{"compound": "Pb2Sn2Se2TeS", "space_group": "Cm", "system": "+1.6% uniaxial strain along [010], other dimensions held", "method": "HSE06", "average nearest-neighbor distance [Å]": 2.912, "shortest Te–neighbor distance in the first coordination shell [Å]": 3.043, "distance from Te to its farthest first-shell neighbor [Å]": 3.359}
{"compound": "Al₃N₂P", "space_group": "P3m1", "method": "SevenNet-0 (machine-learned potential)", "C44 [GPa]": 48.00, "ν (Hill average)": 0.325, "theoretical Vickers hardness (H_v, empirical model) [GPa]": 8.057, "v_L (polycrystal) [km s⁻¹]": 8.334, "transverse wave speed c_T in a polycrystalline solid [km s⁻¹]": 4.247, "θ_D from the mean sound velocity [K]": 601.1}
{"compound": "Rb₄SeSO₆", "space_group": "P3m1", "method": "PBEsol", "remark": "doubtful", "average electron effective mass [m₀]": 2.40}
{"compound": "CsIBr₆", "space_group": "R3̄m", "method": "r2SCAN", "calculated band gap [eV]": 1.48}
{"compound": "Ga₂Te₃", "space_group": "Imm2", "method": "r2SCAN", "crystallographic density D_x [g cm⁻³]": 5.381, "average nearest-neighbor distance [Å]": 2.600, "unit cell dimension a [Å]": 4.184, "cell length b [Å]": 12.64, "c [Å]": 6.096, "first-shell ⟨d⟩ at the Te site [Å]": 2.646, "expt.": "Ga2Te3 (zinc blende, F-43m): density = 5.57 g/cm³"}
{"compound": "TlGa2Al3As6", "space_group": "P3m1", "method": "PBEsol+SOC", "average volume per atom [A^3/atom]": 23.9}
{"compound": "PdIrGe", "space_group": "P6₃mc", "method": "r2SCAN", "average volume per atom [A^3/atom]": 15.3}
{"compound": "InSbSSe₂", "space_group": "P3m1", "method": "rVV10", "calculated smallest valence-to-conduction band gap at the same k-point [eV]": 0.454}
{"compound": "Cs₂BiOF₅", "space_group": "I4mm", "system": "fixed Cs₂VOF₅ cell", "method": "PBEsol", "static dielectric constant": 5.6}
{"compound": "YNi₂B₂C", "space_group": "I4/mmm", "system": "-2.4% (100) biaxial strain", "method": "LDA", "calculated band gap [eV]": 0.00, "expt.": "unstrained YNi2B2C (I4/mmm): band gap = 0 eV (a metal, no gap)"}
{"compound": "CsTlIn₂Cl₄", "space_group": "P2/m", "method": "MS2", "remark": "doubtful: it includes the strain energy of another functional's geometry", "ΔH_f [eV atom⁻¹]": -1.10}
{"compound": "Li2TlInI4", "space_group": "P2/m", "method": "GAM", "average high-frequency dielectric constant": 5.050, "long-wavelength index of refraction (isotropic average)": 2.247}
{"compound": "In₂AlNP₂", "space_group": "I4̄m2", "method": "r2SCAN", "crystallographic density D_x [g cm⁻³]": 4.537, "average nearest-neighbor distance [Å]": 2.296, "unit cell dimension a [Å]": 3.864, "c [Å]": 16.30, "average P-site bond length (4 nearest neighbors) [Å]": 2.433}
{"compound": "MgTaNi₂", "space_group": "P4/mmm", "method": "PBEsol", "C13 [GPa]": 72.04, "C33 [GPa]": 170.1, "C44 [GPa]": 51.74, "ν (Hill average)": 0.298, "v_L (polycrystal) [km s⁻¹]": 4.512, "transverse wave speed c_T in a polycrystalline solid [km s⁻¹]": 2.421}
{"compound": "Ti₃Mo₃Ge₂Si", "space_group": "P6̄2m", "system": "+1% [0001] uniaxial strain", "method": "LAK", "average volume per atom [A^3/atom]": 16.0}
{"compound": "PbTiS3", "space_group": "P4mm", "method": "LDA", "remark": "doubtful: it relaxed to a cell whose proportions differ from the given one's by over 8%", "average volume per atom [A^3/atom]": 21.6}